DFT results

monoclinic ordered ZnS₀.₅Se₀.₅ [Pm], point defect Br(S) (site 3 of 3), 1 in 6 by DFT-PBEsol → calculated widest gap near the Fermi level 1.374 eV, calculated gap between filled and empty levels 0.000 eV
orthorhombic HgZnSTe [I2₁2₁2₁], neutral point defect Sᵢ, 32-atom cell by HISS → calculated widest gap near the Fermi level 1.643 eV, calculated gap between filled and empty levels 1.643 eV
In2GaP3 [Cm] by DFT (r2SCAN) → calculated widest gap near the Fermi level 1.166 eV, calculated gap between filled and empty levels 1.166 eV
tetragonal AgCd₂InS₄ [I-42m], point defect Pb(In), 1 in 5 by DFT (LDA) (remark: doubtful: the moment doesn't fit the electron count, so bands are partly filled on this k-mesh) → calculated widest gap near the Fermi level 0.235 eV, calculated gap between filled and empty levels 0.000 eV
monoclinic LaP₂ [Cc] by hybrid DFT (HSE06) → calculated widest gap near the Fermi level 1.020 eV, calculated gap between filled and empty levels 1.020 eV
CoCl₃, neutral point defect Vac(Cl) in a sheet, 32-atom cell by DFT (LDA) → calculated widest gap near the Fermi level 0.452 eV, calculated gap between filled and empty levels 0.084 eV
chalcopyrite CuBSe₂, point defect Fe(B), 1 in 10 by DD-r²SCANH → calculated widest gap near the Fermi level 0.992 eV, calculated gap between filled and empty levels 0.915 eV, net spin moment of the cell 5 μB, largest spin moment on one atom 3.682 μB
hexagonal YScCS [P6₃mc], point defect N(C), 1 in 8 by DFT (r2SCAN) → calculated widest gap near the Fermi level 0.212 eV, calculated gap between filled and empty levels 0.000 eV
monoclinic Eu₂SiS₄ [P2₁/m], point defect Lu(Eu) (site 2 of 2), 12.5% Lu by hybrid DFT (HSE06) → calculated widest gap near the Fermi level 0.976 eV, calculated gap between filled and empty levels 0.000 eV
tetragonal Ga₂S₂Te [I4₁md], point defect Re(Ga), 1 in 16 by HSEsol → calculated widest gap near the Fermi level 1.414 eV, calculated gap between filled and empty levels 1.414 eV
Mg2SiO4 [Fd-3m], Rh substituting for Mg, 1 in 8 by hybrid DFT (HSE06) → calculated widest gap near the Fermi level 1.756 eV, calculated gap between filled and empty levels 1.756 eV, net spin moment of the cell 1 μB, largest spin moment on one atom 0.739 μB [experiment: undoped Mg2SiO4 (forsterite, Pnma): band gap = 8.7 eV (300 K, normal-incidence specular reflectance)]
beta′-MoO₃, point defect Si(Mo) (4-fold site), 1 in 8 by hybrid DFT (HSE06) (remark: doubtful: the cell isn't fully relaxed) → calculated widest gap near the Fermi level 2.604 eV, calculated gap between filled and empty levels 2.604 eV, net spin moment of the cell 2 μB, largest spin moment on one atom 0.763 μB [experiment: undoped MoO3 (orthorhombic layered, Pnma): band gap = 3.0 eV]
orthorhombic MgCd₃S₂Se₂ [Amm2] by hybrid DFT (HSE06) → calculated widest gap near the Fermi level 2.123 eV, calculated gap between filled and empty levels 2.123 eV
Si6Ge5Sn [P-4m2], neutral Sn-on-Ge antisite (site 1 of 3), 24-atom cell by HISS → calculated widest gap near the Fermi level 0.922 eV, calculated gap between filled and empty levels 0.922 eV
rhombohedral BeHgS₂ [R3m], neutral point defect Hgᵢ, 28-atom cell by DFT (r2SCAN) → calculated widest gap near the Fermi level 1.337 eV, calculated gap between filled and empty levels 1.337 eV
Ti3Pt3GeSi2 [Imm2], neutral Ti vacancy (site 2 of 2), 36-atom cell by hybrid DFT (HSE06) → calculated widest gap near the Fermi level 0.581 eV, calculated gap between filled and empty levels 0.000 eV, net spin moment of the cell 2 μB, largest spin moment on one atom 0.132 μB